First-principles data

Calculations on tetragonal Zr3Cu2In in P4/mmm, #123 with PET-MAD-S 1.6 (machine-learned potential) yield a V/N of 18.7 Å³/atom.
Calculations on trigonal MgZnS2 in P3m1, #156 (3:3 superlattice) with DFT-r2SCAN yield a V/N of 21.1 Å³/atom.
Calculations on TiCo2AsP in P3m1 (1 + 1 superlattice) with SevenNet-l3i5 (machine-learned potential) yield a V/N of 14.0 Å³/atom.
With PET-OMat-S (machine-learned potential), we obtain for tetragonal TaVMo2Mn2Ge2 in P-4m2, #115 (2:2 superlattice) a V/N of 14.4 Å³/atom.
With PET-OMAD-S (machine-learned potential), we obtain for rhombohedral CdHgSe2 in R-3m, #166 a V/N of 22.6 Å³/atom.
Calculations on tetragonal La2FeRuGe2 in P-4m2, #115 (1:1 superlattice) with DFT-HSE06 yield a V/N of 21.5 Å³/atom.
Calculations on tetragonal CoNi in P4/nmm, #129 (4:4 superlattice) with MEAM (force field) yield a V/N of 11.0 Å³/atom.
With DFT-PBEsol, we obtain for tetragonal CoSnPb in P4/nbm, #125 (2:2 superlattice) a V/N of 19.0 Å³/atom.
Calculations on orthorhombic HfTaSi in Ima2, #46 with DFT-PBEsol yield a V/N of 16.9 Å³/atom.
With PET-MAD-S 1.6 (machine-learned potential), we obtain for tetragonal BaSr3In4P4 in I4mm, #107 a V/N of 30.2 Å³/atom.
Calculations on monoclinic Ti2TaNbC3 in Cm, #8 (1:1 superlattice) with DFT-r2SCAN yield a V/N of 12.0 Å³/atom.
With DFT-PBEsol, we obtain for CoPt2 in I4/mmm a V/N of 13.6 Å³/atom.
Calculations on BaLaCuSe3 in P21/m with DFT-PBEsol yield a V/N of 28.2 Å³/atom.
With DFT (LDA), we obtain for tetragonal Rb2MnBr2Cl2 in I4/mmm, #139 (1:1 superlattice) (remark: not the ground state) a V/N of 28.1 Å³/atom.
With MACE-MPA-0+D3(BJ) (machine-learned potential), we obtain for monoclinic CsKCeI5Br in Cm, #8 (2:2 superlattice) a V/N of 43.2 Å³/atom.
With DFT-PBEsol, we obtain for CaNiPdGeSi in Pma2 (2 + 2 superlattice) a V/N of 16.5 Å³/atom.
With DFT-PBEsol, we obtain for orthorhombic NbVMo2B4 in Amm2, #38 a V/N of 10.1 Å³/atom.
With PET-OMAD-S (machine-learned potential), we obtain for hexagonal TiPd2Al in P6_3/mmc, #194 a V/N of 15.6 Å³/atom.
Calculations on B19 TiPd in Pmma with MACE-MPA-0 (machine-learned potential) yield a V/N of 15.6 Å³/atom. When TiPd (Pm-3m) is measured, the volume is 16.08 Å³/atom (diffraction).
Calculations on tetragonal SnPbTe2 in P4/nmm, #129 (4:4 superlattice) with SevenNet-0 (machine-learned potential) yield a V/N of 34.1 Å³/atom.
With PET-MAD-S 1.6 (machine-learned potential), we obtain for YSeF in C2/m a V/N of 21.2 Å³/atom. In the lab, YSeF (Pnma) shows a volume of 21.28 Å³/atom (diffraction).
Calculations on hexagonal PdRu in P-6m2, #187 (1:1 superlattice) with optB88-vdW yield a V/N of 14.4 Å³/atom.
Calculations on tetragonal La2Au8InAg in P-4m2, #115 (2:2 superlattice) with DFT-PBEsol yield a V/N of 20.2 Å³/atom.
With DFT-PBEsol, we obtain for trigonal Cr2Co2SiGe in P-3m1, #164 (4:4 superlattice) a V/N of 11.4 Å³/atom.
Calculations on ZrGe in Pnma with DFT-PBEsol yield a V/N of 18.4 Å³/atom.
Calculations on tetragonal Ga2SnBi2 in I4/mmm, #139 with DFT-PBEsol yield a V/N of 25.5 Å³/atom.
Calculations on tetragonal ZnIn2GeAs4 in I-42m, #121 with DFT-PBEsol yield a V/N of 25.2 Å³/atom.
Calculations on monoclinic Cu3Ag3Sn2 in P2_1/m, #11 (2:2 superlattice) with DFT-PBEsol yield a V/N of 16.1 Å³/atom.
Calculations on chalcopyrite-type ZnSnSb2 with DFT-r2SCAN yield a V/N of 31.5 Å³/atom.
With DFT-r2SCAN, we obtain for Ba2GaNbO6 in Fm-3m a V/N of 13.1 Å³/atom.
Calculations on tetragonal Y6Ga2CN in P4/mmm, #123 (2:2 superlattice) with PET-MAD-S 1.6 (machine-learned potential) yield a V/N of 22.1 Å³/atom.
Calculations on rhombohedral TaSeS in R3m, #160 (4:4 superlattice) with rev-vdW-DF2 yield a V/N of 20.6 Å³/atom.